TiIrCo4 [F-43m], +2.4% uniaxial strain along [001], other dimensions held by MS-B86bl (remark: doubtful) => magnetic moment 1.04 μB per atom
Ti5Te6Se2 [C2/m], on the lattice of Hf5Te6Se2 by DFT (PBEsol) => N(E) within ~0.4 eV of E_F 0.852 states/eV per atom, spin polarisation near the Fermi level 15.40 %, largest atomic spin magnetic moment 0.428 μB
Sn4TlCa [Immm, No. 71] by PET-OMat-S (machine-learned potential) (remark: doubtful: it relaxed to a cell whose proportions differ from the given one's by over 8%) => lowest Γ-point phonon frequency excluding acoustic modes (imaginary reported as negative) 39.03 cm-1
crystalline borazine (BNH2), at a pressure of 0.5 GPa by PET-MAD-S 1.6+D3(BJ) (machine-learned potential) => volume per atom 9.0 Å³/atom [experimental value: BNH2 (P43212) at ambient pressure: volume 10.14 Å³/atom (diffraction)]